Simulation summary

Crystal, Space group, Case, Functional, Remark, Result, expt.
gallium antimonide, I4̄m2, "neutral gallium monovacancy, under +3% of biaxial strain in the (001) plane, 32-atom cell, Ga-rich", PET-MAD-S 1.6 (machine-learned potential), -, E_f 2.44 eV, -
TiNbC2, R-3m, "(11-20) surface, 6.2 Å film", r²SCAN, doubtful: it includes the strain energy of another functional's geometry, γ_surf 3.56 J/m2, -
thorium orthosilicate, -, "film with its surfaces parallel to the (110) planes, about 13 Å thick, with Se for the outermost O", r²SCAN, -, ionization energy 5.73 eV, -
Cs₂Pb₂Br₃Cl₃, Fmmm, -, MACE-MPA-0+D3(BJ) (machine-learned potential), -, K0 22 GPa, -
LiGaAsI, R3m, -, PBE, -, lattice parameter a 4.148 Å; lattice parameter c 22.48 Å; crystal density 4.141 g/cm3; mean nearest-neighbour (NN) spacing 2.579 Å; minimum atomic pair distance r_min 2.499 Å, -
MgCd₃ZnTe₅(112̄0) slab, R3m, 6.8 Å film, PBEsol+D3(BJ), doubtful: it includes the strain energy of another functional's geometry, γ_surf 0.57 J/m2, -
TiMoC(100) slab, I4̄m2, 4.2 Å film, MACE-MPA-0 (machine-learned potential), -, γ_surf 2.15 J/m2, -
MoWN2, P3m1, -, r²SCAN, -, density of states N(E) averaged over approximately EF ± 0.4 eV 0.361 states/eV per atom, -
Ni₂InSb(100) slab, Pmn2₁, 5.8 Å film, PBEsol, -, density of states N(E) averaged over approximately EF ± 0.2 eV 0.653 states/eV per atom, -
rhombohedral bismuth(III) selenide, R3̄m, -, PBE+D3(BJ), -, average volume per atom 28.1 A^3/atom, volume = 28.38 Å³/atom (diffraction)
ordered Ge₀.₂Si₀.₈, Cm, "antimony-for-silicon substitution (site 1 of 8), 1 in 24", PBE, -, ΔE_sub 1.08 eV, -
Cu₃Ir, Pm3̄m, -, PET-OMat-S (machine-learned potential), -, aggregate shear-wave velocity VS 2.025 km/s; Debye temperature derived from elastic moduli 292.3 K, -
TaVN₂, P3, "neutral tantalum antisite on the vanadium site (site 1 of 3), 36-atom cell", TPSS, doubtful, density of states N(E) averaged over approximately EF ± 0.4 eV 0.277 states/eV per atom, -
zinc-blende boron phosphide(110) slab, F4̄3m, 4.8 Å film, PBE, -, γ_surf 1.97 J/m2, -
LaNi2P2, I4/mmm, "neutral P vacancy, 25-atom cell", PBEsol, -, density of states N(E) averaged over approximately EF ± 0.4 eV 0.533 states/eV per atom, -
Ti₂SO₃, Amm2, -, SevenNet-l3i5 (machine-learned potential), -, Hill shear modulus 62.45 GPa; E_Hill 163.2 GPa; highest Gamma-point phonon wavenumber of the calculated cell 703.8 1/cm; Poisson's ratio from the Hill-averaged bulk and shear moduli 0.307; longitudinal wave velocity of the polycrystalline aggregate 7.589 km/s; aggregate shear-wave velocity VS 4.008 km/s, -